Simulation summary

Task: estimate the PBEsol result for SrFe2P4O14 (P-1, no. 2) (spin polarization neglected).
Answer: volume 11.3 Å³/atom
Experimentally, SrFe2P4O14 (P-1) has a volume of 12.15 Å³/atom (298 K, diffraction).

Q: What does PBE give for MnCoNi (P3m1)?
A: The volume is 11.3 Å³/atom.

Q: What does PBEsol give for Ga2PAs (P3m1, no. 156) (biaxially strained by +3% in the (0001) plane)?
A: The volume is 22.4 Å³/atom.

Q: What does PBEsol give for TaVF (Cm, no. 8)?
A: The volume is 13.3 Å³/atom.